Calculated properties

With DFT-LDA, we obtain for Cs2RuF6 [P-3m1] an average volume per atom of 16.0 Å³/atom.

Calculations on triclinic W2Rh2CoAl5 [P-1, no. 2] (chemically ordered, P-1) with optPBE-vdW (remark: doubtful: it includes the strain energy of another functional's geometry) yield an energy relative to the C2/m ordering of -1.009 meV per atom.

Calculations on rhombohedral Na4BaAs2 [R-3m, no. 166] with HSE06 hybrid DFT yield a calculated band gap of 1.21 eV.

Calculations on W3VSe8 [P-6m2] (-1.6% biaxial strain in the (10-10) plane) with HSE06+D3(BJ) yield a magnetic moment per atom of 0.08 μB/atom.

Calculations on hexagonal Y2InC [P6_3/mmc, no. 194] with DFT (PBEsol) yield a min. optical phonon freq. at Γ (imag. as negative) of 35.48 cm⁻¹.

Calculations on hexagonal CsAs4N3O6 [P6/mmm, no. 191] with HSE06+D3(BJ) yield a strong-absorption onset (α = 10 μm⁻¹) of 4.939 eV, a reflectance R at λ = 589 nm of 9.806 %, a real part of the complex refractive index at 589 nm of 1.912, an optical extinction coefficient at a wavelength of 589 nm of 0.000, a real part of the complex refractive index at 193 nm of 2.115 and an optical extinction coefficient at a wavelength of 193 nm of 1.011.

With vdW-DF2, we obtain for tetragonal LiSr2AuO4 [P4/mmm, no. 123] a calculated band gap of 1.04 eV.

Calculations on CdI2-type tin diselenide (+1.5% (10-10) biaxial strain) with CHGNet 0.3.0+D3(BJ) (machine-learned potential) yield an average volume per atom of 24.7 Å³/atom. Measurements on unstrained SnSe2 (P-3m1) find a volume of 25.74 Å³/atom (diffraction).